Simulation summary

compound & symmetry & theory & calculated band-gap energy [eV] & experiment \\
\hline
triclinic Rb$_2$PaNp$_3$O$_{12}$ & P1 & hybrid DFT (HSE06) & 3.15 & - \\
triclinic C$_{12}$H$_{13}$N$_5$O$_2$S & P-1 & hybrid DFT (HSE06) & 3.93 & - \\
orthorhombic Sc$_6$Ag$_5$In & Cmmm & DFT (r2SCAN) & 0.00 & - \\
WMoRuRh & Pmmm & DFT (r2SCAN) & 0.00 & - \\
NaAu(IO3)4 & P1 & hybrid DFT (HSE06) & 3.60 & band gap = 2.6 eV \\
PbSe & P63/mmc & hybrid DFT (HSE06) & 0.32 & PbSe (phase not stated): band gap = 0.27 eV (300 K, at L point) \\
HgZnTe2 & Pna21 & hybrid DFT (HSE06) & 1.09 & - \\
orthorhombic CsKLiCl$_3$ & Cmcm & hybrid DFT (HSE06) & 6.53 & - \\
RaSiH6 & R-3m & hybrid DFT (HSE06) & 2.76 & - \\
Cu6CoSnS8 & F-43m & hybrid DFT (HSE06) & 0.00 & - \\
Eu2AsBr & R-3m & hybrid DFT (HSE06) & 0.63 & - \\
C18H28CoF6O6 & P-1 & hybrid DFT (HSE06) & 3.76 & - \\
orthorhombic LaPd$_2$Au$_3$ & Imm2 & hybrid DFT (HSE06) & 0.00 & - \\
X2-Y2SiO5 & C2/c & GW (G0W0 from r²SCAN) & 7.31 & optical gap = 6.69 eV (8 K) \\
NiPO4 & C2, no. 5 & hybrid DFT (HSE06) & 0.99 & - \\
trigonal TlCdFeF$_6$ & P-31c & hybrid DFT (HSE06) & 3.91 & - \\
rhombohedral CaBi$_2$HfO$_6$ & R3 & hybrid DFT (HSE06) & 4.28 & - \\
orthorhombic Ba$_2$CuTeS$_5$ & Cmc2$_1$ & hybrid DFT (HSE06) & 1.10 & - \\
triclinic Co$_2$Fe$_3$Sn(PO$_4$)$_6$ & P1 & hybrid DFT (HSE06) & 1.03 & - \\
orthorhombic BaYAgTe$_3$ & Cmcm & hybrid DFT (HSE06) & 1.36 & - \\
MgSc2O4 & Fd-3m & GW (G0W0 from r²SCAN) & 6.81 & - \\
monoclinic Y(SH)S & P2$_1$/m & hybrid DFT (HSE06) & 3.05 & - \\
monoclinic Ce$_2$BeS$_4$ & P2$_1$/m & hybrid DFT (HSE06) & 1.51 & - \\
SrMg2Ga2N4 & Cm & hybrid DFT (HSE06) & 2.99 & - \\
cobalt pentlandite (Co$_9$S$_8$) & - & hybrid DFT (HSE06) & 0.00 & band gap = 0 eV (metallic, no gap) \\
Na6CuF12 & R-3 & hybrid DFT (HSE06) & 2.69 & - \\
orthorhombic Li$_2$CuN & Pnma & hybrid DFT (HSE06) & 0.83 & - \\
Y4GeSb2Se & P2/m & r²SCAN+rVV10 & 0.00 & - \\
rhombohedral ordered Hf$_{0.25}$Zr$_{0.75}$Se$_2$ & R-3m & hybrid DFT (HSE06) & 0.89 & - \\
triclinic C$_9$H$_{11}$Br$_2$NO$_5$ & P-1 & hybrid DFT (HSE06) & 4.25 & - \\
monoclinic Cd$_3$In$_2$Cl$_8$ & C2/m & hybrid DFT (HSE06) & 3.70 & - \\
rhombohedral Pd$_3$Ge$_4$ & R-3m & DFT (r2SCAN) & 0.00 & - \\